Calculated properties

## NiCaO2 in No. 123, pressurized to 8 GPa
LDA results
remark: doubtful
magnetic moment: 0.11 μ_B/atom

## In4IrLu5 in No. 123
r2SCAN results
E_f: -0.63 eV per atom

## La2SbSe in No. 227, biaxial ε∥ = -1.2%, (001) plane
r2SCAN results
density of states within about 0.4 eV of the Fermi energy: 0.431 states/eV per atom
elastic strain energy: 4.830 meV/atom
average in-plane stress (tensile positive): -2.092 GPa

## GeSi5 in No. 156
PBEsol results
calculated direct band gap: 0.729 eV

## WC-type molybdenum monophosphide, biaxial ε∥ = -2%, (11-20) plane
LDA results
density of states within about 0.2 eV of the Fermi energy: 0.418 states/eV per atom
average band velocity magnitude at EF: 5.899 10⁵ m/s

## SnCs2Cl3Br in No. 107
r2SCAN results
calculated bandgap: 1.74 eV

## FeMnCsCl6 in No. 149
r2SCAN results
remark: not the ground state
magnetic moment: 1.10 μ_B/atom

## HfVMo2N4 in P3m1, +0.5% biaxial strain in the (0001) plane
SevenNet-0 (machine-learned potential) results
elastic strain energy: 0.803 meV/atom
average in-plane stress (tensile positive): 2.477 GPa

## mercury(II) sulfide (HgS) in No. 194
rev-vdW-DF2 results
average volume per atom: 21.7 Å³/atom
measured: HgS (F-43m): volume 25.05 Å³/atom (diffraction)

## C38H40Cl6N6O2S2 in P-1
rVV10 results
a-axis lattice constant: 8.149 angstrom
c-axis lattice parameter: 13.98 angstrom
density ρ: 1.485 g/cc
average nearest-neighbour interatomic distance: 1.205 angstrom
minimum distance from Cl to its nearest neighbors: 1.783 angstrom
maximum distance from Cl to its first-shell neighbors: 1.794 angstrom
measured: a = 8.365, b = 10.028, c = 14.09 Å (single crystal, 173 K, single-crystal X-ray diffraction, on the paper's own axes)

## Al4Cu2Ni in No. 65
HSEsol results
density of states within about 0.2 eV of the Fermi energy: 0.155 states/eV per atom
νH: 0.225
polycrystalline longitudinal sound velocity: 6.987 km s⁻¹
vt (polycrystal): 4.162 km s⁻¹
Debye temperature from elastic constants: 575.8 K

## Al3Ga3N5P in No. 25, -1.5% uniaxial strain parallel to [010]
TPSS results
R at 589 nm: 18.45 %
index of refraction at 589 nm: 2.502
absorption index k at 589 nm: 0.096
index of refraction at 193 nm: 2.494
absorption index k at 193 nm: 1.922